First-principles data

Within DFT-LDA, alpha-PtO$_2$ (#164) ((0001)-plane biaxial strain: +1.2%) is found to have a lowest zone-centre optic mode frequency (negative when imaginary) of 512.8 1/cm.
Within PET-OMat-S (machine-learned potential), V$_6$CoNi (#200) is found to have an atomic volume of 12.6 Å³ per atom.
NbP (#187) was studied in PET-OMat-S (machine-learned potential), where its G$_H$ equals 116.2 GPa, its VRH Young's modulus equals 287.9 GPa, its energy difference ΔE with respect to the I41md phase equals -6.63 meV per atom, its Hill-averaged Poisson ratio equals 0.239, its longitudinal sound speed in the polycrystalline material equals 7.308 km/s and its transverse wave speed c$_T$ in a polycrystalline solid equals 4.280 km/s.
Zr2CS MAX phase (P63/mmc) was studied in LDA (VWN), where its electronic DOS in a window of about ±0.2 eV centered on the Fermi energy equals 0.213 states/eV per atom.
HfO2 (Pca21) (+2% uniaxial strain along [100]) was studied in DFT (PBEsol) (remark: without LO-TO splitting), where its highest optical phonon frequency at Γ equals 733 1/cm. As measured, unstrained HfO2 (monoclinic, P21/c) has a highest zone-centre phonon of 774 cm⁻¹ (highest Raman-active mode, Raman spectroscopy).
Within Tersoff (force field), α-quartz SiO$_2$ (#154) is found to have an atomic volume of 13.7 Å³ per atom. Experiment gives it a volume of 12.58 Å³/atom (diffraction).
CsAlO$_2$ (#227) was studied in DFT-LDA, where its bulk elastic modulus equals 106 GPa.
Mn2Pt3Ni3 (P4mm) (+3% uniaxial strain along [100]) was studied in DFT (PBEsol), where its computed electronic band gap equals 0.00 eV.
PtSn$_4$ (#68) was studied in MACE-MPA-0 (machine-learned potential), where its atomic volume equals 24.5 Å³ per atom. Experiment gives PtSn4 (Ccce) a volume of 23.39 Å³/atom (diffraction).
CdMnSSe (#8) ((001)-plane biaxial strain: -1.5%) was studied in SCAN, where its magnetic moment per atom equals 1.25 Bohr magnetons per atom.
K$_2$AgF$_4$ (#12) was studied in DFT (PBE), where its atomic volume equals 17.9 Å³ per atom. In the lab, K2AgF4 (Cmce) shows a volume of 17.95 Å³/atom (200 K, diffraction).
A free-standing 2D crystal of BiAsSe$_2$Te was studied in WC, where its computed electronic band gap equals 0.92 eV.